Calculated properties

tetragonal TiTaIr2 in No. 123, (110) surface, 4.1-Å-thick slab
functional: HSE06
computed VBM–CBM gap: 0.00 eV

tetragonal Ti3CuZn2 in No. 123, (110) surface, 3.9-Å-thick slab
functional: r²SCAN
computed VBM–CBM gap: 0.00 eV

GaAl2BP4 in P3m1, (11-20) surface, 5.5 Å film
functional: HSE06
computed VBM–CBM gap: 0.99 eV

orthorhombic Hf6CuZn5 in No. 71, (001) surface, 6.9-Å-thick slab
functional: GGA-PBEsol
computed VBM–CBM gap: 0.00 eV

orthorhombic CsKAgSb in No. 40, (110) surface, 12.8-Å-thick slab
functional: r²SCAN+D3(BJ)
remark: doubtful: the gap is so narrow that the bands may be crossed or inverted
computed VBM–CBM gap: 0.06 eV

tetragonal VO2 in No. 87
functional: HSE03
remark: doubtful
computed VBM–CBM gap: 0.86 eV
experiment: VO2 (monoclinic, P21/c): optical gap = 0.62 eV (semiconducting phase, just below the 340 K transition, optical measurements)

monoclinic MoTlOCl4 in No. 5, ultrathin sheet, number of layers: 2
functional: HSE06
computed VBM–CBM gap: 1.92 eV

AcFBrI in R3m, sheet, 1 layer
functional: optB86b-vdW
computed VBM–CBM gap: 3.65 eV

monoclinic Hg3CdSeSTe2 in No. 6
functional: GGA-PBEsol
computed VBM–CBM gap: 0.00 eV

orthorhombic Zr2SSe3 in No. 31
functional: r²SCAN+D3(BJ)
computed VBM–CBM gap: 0.82 eV

Y5PtZn4 in P4/mmm, (110) surface, 10.0 Å film
functional: r²SCAN+SOC
computed VBM–CBM gap: 0.00 eV

orthorhombic V2Ni3 in No. 63, (100) surface, 6.3-Å-thick slab
functional: GGA-PBEsol
computed VBM–CBM gap: 0.00 eV

NaLiTiF6 in P312
functional: HSEsol
computed VBM–CBM gap: 6.95 eV

tetragonal Cd5SSe4 in No. 119
functional: SCAN+rVV10
computed VBM–CBM gap: 0.94 eV

tetragonal Ra2TeH2 in No. 139, (101) surface, 4.2-Å-thick slab
functional: HSE06
computed VBM–CBM gap: 2.68 eV

orthorhombic Ag3AsSe4 in No. 31, (100) surface, 15.9-Å-thick slab
functional: optB86b-vdW
computed VBM–CBM gap: 0.57 eV

La4N2O, (11-20) slab, around 9 Å in thickness, indices relative to the ordered structure's axes
functional: HSEsol
computed VBM–CBM gap: 0.00 eV

InAl2P2As, (100) film, about 8 Å thick (on the ordered crystal's own axes), with Sb for the outermost As
functional: TM
computed VBM–CBM gap: 0.68 eV

hexagonal Nb3S4 in No. 176
functional: GGA-PBEsol
computed VBM–CBM gap: 0.00 eV
experiment: band gap = 0 eV (a metal, no gap)

rhombohedral Sc4PtNi3 in No. 166, (11-20) surface, 6.7-Å-thick slab
functional: r²SCAN+rVV10
computed VBM–CBM gap: 0.00 eV

β′-TiCu4, (100) surface, 11.6-Å-thick slab
functional: HSE06
computed VBM–CBM gap: 0.00 eV

WP2 in Cmc21, (100) surface, 9.5 Å film
functional: HISS
computed VBM–CBM gap: 0.00 eV
experiment: bulk WP2 (Cmc21): band gap = 0 eV (a metal, no gap)

monoclinic Nb3WSe8 in No. 8, ultrathin sheet, number of layers: 2
functional: HISS
computed VBM–CBM gap: 0.00 eV

hexagonal LaNiPt3Ga6 in No. 187
functional: HSE06
computed VBM–CBM gap: 0.00 eV

AgZnGaTe3 in Cm, (010) surface, 6.5 Å film
functional: GGA-PBEsol
computed VBM–CBM gap: 0.93 eV

monoclinic TiRu2FeC in No. 12
functional: vdW-DF2
computed VBM–CBM gap: 0.00 eV

tetragonal NbIr in No. 123, (101) surface, 9.1-Å-thick slab
functional: HISS
computed VBM–CBM gap: 0.00 eV
experiment: bulk NbIr (phase not stated): band gap = 0 eV (a metal, no gap)

monoclinic Ag2HgGeSe3Te in No. 8, (010) surface, 8.4-Å-thick slab
functional: HSE12
computed VBM–CBM gap: 2.22 eV

InGa3Al2N6 in C2, (100) surface, 4.8 Å film
functional: r²SCAN
computed VBM–CBM gap: 1.59 eV

Sc2InS, (11-20) slab, ~9 Å thick, indexed on the ordered crystal's axes, outermost S replaced by Se
functional: HSE06
computed VBM–CBM gap: 0.00 eV

Sn2CdS3 in I4/mmm
functional: optB86b-vdW
computed VBM–CBM gap: 0.00 eV

monoclinic HfNbNiSi2 in No. 12, (010) surface, 3.8-Å-thick slab
functional: HSE06
computed VBM–CBM gap: 0.00 eV